[r2SCAN+rVV10] K2UO4 (I4/mmm): V/N = 18 Å³ per atom [observed: volume = 17.62 Å³/atom (diffraction)]
[r2SCAN] TiCuHg₂ (No. 216): maximum local moment m_max = 0.91 μ_B, μ_0M = 0.00 T, abs(P(E_F)) = 0.0 %, energy change from FM to the most stable non-FM ordering = -40 meV per magnetic atom
[r2SCAN] KLiSiF₆ (No. 149): ρ = 2.57 g/cm3, energy above the convex hull of competing phases = 9 meV/atom, cohesive energy per atom = 4.77 eV atom⁻¹
[r2SCAN] Ti5Al2C3 (R-3m): formation energy from the elements = -0.8 eV atom⁻¹
[r2SCAN+rVV10] TlCl (No. 141): net magnetic moment μ = 0.0 μ_B/atom
[r2SCAN+rVV10] K₂IrSe₆ (No. 148): calculated energy gap = 0.0 eV
[r2SCAN, at 300 K with vibrations] skutterudite NiP₃: vibrationally corrected r²SCAN volume at 300 K = 14.95 Å³ per atom [observed: volume = 14.92 Å³/atom (diffraction)]
[r2SCAN] MgZr₂N₂I₄ (No. 12): optical permittivity ε_opt = 5.39
[r2SCAN] LiZrGe (No. 189): V/N = 17 Å³ per atom
[r2SCAN+rVV10] Ge₂Sb₂TeSe₂S₂ (No. 164) (remark: without LO-TO splitting): highest phonon wavenumber at q = 0 (without LO–TO splitting) = 261 cm^-1
[a learned potential, harmonic, on a structure that the potential relaxed and DFT didn't] KLiWO₄ (No. 9), element: O: wavenumber of the lowest-lying q = 0 optical phonon computed with an ML potential (negative for an unstable mode) = 44 cm^-1, ω_max(Γ) (MLIP, no LO-TO splitting) = 955 cm^-1, lowest cell-doubling zone-boundary phonon frequency (MLIP, imaginary modes shown as negative) = 30 cm^-1, most negative phonon frequency (MLIP, 0 if no imaginary modes) = 0 cm^-1, highest phonon frequency from a machine-learned interatomic potential = 958 cm^-1, ⟨ω_ph⟩ (ML potential) = 359 cm^-1
[r2SCAN] CrP (No. 187): intrinsic resistivity at 300 K = 21 μΩ·cm
[r2SCAN] Rb₆SeI (No. 38): V/N = 60 Å³ per atom
[r2SCAN] CaBeSiO4 (Cc): V/N = 11 Å³ per atom
[r2SCAN] KPtPb₂Bi (No. 63), without spin polarization: calculated energy gap = 0.0 eV
[the Bethe-Salpeter equation (on r2SCAN's bands, from G0W0's gap)] zircon-type ScAsO₄, gap: G0W0: calculated first bright exciton energy (based on the G0W0 gap) = 6.73 eV